Computed values

We ran DFT-r2SCAN on ordered Mg$_{0.4}$Cd$_{0.6}$Te(100) (C2) (slab thickness = 5.1 Å) and found that its theoretical band gap is 1.9 eV. As measured, Mg0.4Cd0.6Te (alloy, F-43m) has a band gap of 2.35 eV (film, 5 K). When GaInO$_3$ (P6$_1$) is calculated with MACE-MPA-0 (machine-learned potential), the energy of formation is -1.8 eV per atom. When a 2D sheet of AgNCO (P2$_1$/m) (1L) is calculated with r2SCAN+D3(BJ), the cleavage energy is 0.7 J/m². We ran PBE0 on Ca2HFCl2 (P-4m2) and found that its theoretical band gap is 6.4 eV. When V$_\text{Sn}$[0] in SnHf$_3$N$_2$ (P6$_3$/mmc) (pure-element reservoirs, 36-atom supercell) is calculated with DFT-PBEsol, the defect formation energy is 2.4 eV. We ran DFT-r2SCAN on K$_2$H$_2$MnOF$_5$ (P2$_1$/m) (remark: not the ground state) and found that its largest spin moment on one atom is 3.426 μB. When AuMoV$_2$(110) (P4/mmm) (slab thickness = 4.4 Å) is calculated with HISS, the theoretical band gap is 0.0 eV. When Zr$_\text{Nb}$ in Nb$_6$Mg$_3$O$_{11}$ (P-3m1) (1/12 substitution) is calculated with DFT-HSE06 (remark: doubtful), the net spin moment of the cell is 0.500 μB and the largest spin moment on one atom is 0.088 μB. We ran DFT-PBEsol on Pd$_\text{Ir}$ in Cu$_4$IrHf (F-43m) (1/4 substitution) and found that its substitution energy is -0.5 eV. We ran DFT-r2SCAN on Sr5Zn2 (C2/c) and found that its lattice constant a is 18.84 Å, its lattice constant b is 7.569 Å, its lattice constant c is 8.299 Å, its density is 3.221 g/cm³, its mean distance to the nearest neighbour is 3.286 Å and its β of the conventional cell is 97.66 °. We ran HISS on Cu$_5$Ge(100) (Cmmm) (slab thickness = 7.3 Å) and found that its theoretical band gap is 0.0 eV. We ran DFT-HSE06 on O$_\text{N}$ (3-fold site) in a sheet of ditungsten trinitride (1/21 substitution) and found that its density of states within about 0.4 eV of the Fermi level is 0.214 states/eV per atom. When Al$_4$Ir$_5$W (P4/mmm) is calculated with DFT-r2SCAN, the lattice constant a is 2.922 Å, the lattice constant c is 16.01 Å, the density is 15.21 g/cm³, the mean distance to the nearest neighbour is 2.593 Å and the shortest distance between two atoms is 2.562 Å. We ran rVV10 on a 2D sheet of AgP$_2$VS$_6$ (P2/c) (2 layers thick) (remark: not the ground state) and found that its net moment is 0.2 μB per atom. When Mo$_3$Ta$_5$ (P4/mmm) is calculated with MACE-MPA-0 (machine-learned potential), the shear modulus (Hill average) is 71.87 GPa, the Young's modulus (Hill average) is 196.8 GPa, the elastic constant C11 is 417.1 GPa, the elastic constant C12 is 167.1 GPa, the elastic constant C13 is 168.7 GPa and the elastic constant C33 is 418.6 GPa. We ran DFT-r2SCAN on Bi$_\text{Sn}$ in Hf$_3$C$_2$Sn MAX phase (1/6 substitution) and found that its substitution energy is 0.8 eV. We ran r2SCAN+SOC on As$_\text{Au}$ in gold (1/27 substitution) and found that its density of states within about 0.4 eV of the Fermi level is 0.273 states/eV per atom. We ran DD-RSH-CAM on Sn$_\text{Pb}$[0] in SnBi$_2$PbO$_6$ (R-3) (40-atom supercell) and found that its theoretical widest gap near the Fermi level is 2.491 eV and its theoretical gap between filled and empty levels is 2.491 eV. We ran DFT-PBEsol on Al$_6$Fe$_5$Mn(010) (Cmmm) (slab thickness = 18.2 Å) and found that its work function is 4.6 eV. When ordered MgS$_{0.5}$Te$_{0.5}$(110) (I-42d) (slab thickness = 8.6 Å) is calculated with DFT-r2SCAN, the theoretical band gap is 3.2 eV. When Fe$_\text{Mg}$ in NiAs-type magnesium telluride (1/36 substitution) is calculated with DFT-PBEsol, the net spin moment of the cell is 4 μB and the largest spin moment on one atom is 3.317 μB. When Ti$_3$Hf$_2$CN$_4$ (I4mm) is calculated with PET-MAD-S 1.6 (machine-learned potential), the elastic constant C44 is 122.3 GPa and the Poisson's ratio (Hill average) is 0.233. When Ge$_\text{Sn}$ in SnLa$_4$Sb$_2$ (I-42d) (1/4 substitution) is calculated with r2SCAN+SOC, the density of states within about 0.4 eV of the Fermi level is 0.861 states/eV per atom. We ran DFT-PBEsol on Rh$_2$HfY$_2$(100) (P4/mbm) (slab thickness = 13.9 Å) and found that its surface energy is 1.9 J/m². We ran rev-vdW-DF2 on spinel Sc$_2$ZnSe$_4$ and found that its energy of formation is -1.5 eV per atom. When ordered MoS$_{0.5}$Se$_{1.5}$ (Pmm2) is calculated with DFT (LDA), the theoretical widest gap near the Fermi level is 0.734 eV and the theoretical gap between filled and empty levels is 0.734 eV. When Hf$_\text{Zr}$ (next to 6 C) in In$_2$Zr$_8$C$_3$N$_3$ (P-3m1) (1/24 substitution) is calculated with DFT-r2SCAN, the lattice constant a is 3.320 Å, the lattice constant c is 25.50 Å, the mean distance from the doped site to its 6 nearest neighbours is 2.354 Å and the change in volume per atom is -0.198 %. When Te$_\text{Cu}$[0] (site 1 of 3) in VTaCu$_6$Te$_8$ (P-4m2) (32-atom supercell) is calculated with DFT-r2SCAN, the theoretical gap between filled and empty levels is 0.000 eV. When the (10-10) surface of Mg2FeGa3 (P63/mmc) (4.5 Å film) is calculated with HSE03 (remark: doubtful), the work function is 4.0 eV. We ran SevenNet-0 (machine-learned potential) on Au$_\text{Pd}$ in Zn$_2$PdMg$_5$ (Fmmm) (1/8 substitution) (remark: doubtful) and found that its substitution energy is 0.0 eV. When ordered Al$_{0.5}$In$_{0.25}$Ga$_{0.25}$Se$_{0.5}$S$_{0.5}$ (Cm) is calculated with r2SCAN+D3(BJ) (remark: doubtful: the cell and its end members may not have kept one structure), the energy of mixing from In3GaSe2S2 and Al3GaSe2S2 in the Cm structure is -7.173 meV/atom. We ran DFT-HSE06 on CuNi$_3$Hf$_4$ (Pm) and found that its theoretical band gap is 0.0 eV.